With MS2, we obtain for Ga2 Li1 Pd1 in No. 225 an average volume per atom of 14.1 Å3/atom. Measurements on it find a volume of 13.87 Å³/atom (diffraction).

With GGA-PBEsol, we obtain for Al1 Be1 In1 S4 in No. 82 a C44 of 40.69 GPa, a frequency of the highest optical mode at Γ in the computed cell of 544.4 cm⁻¹, a Poisson's ratio (Voigt–Reuss–Hill average) of 0.265, a longitudinal wave velocity of the polycrystalline aggregate of 5.258 km s⁻¹, a vt (polycrystal) of 2.974 km s⁻¹ and a θD^el of 359.9 K.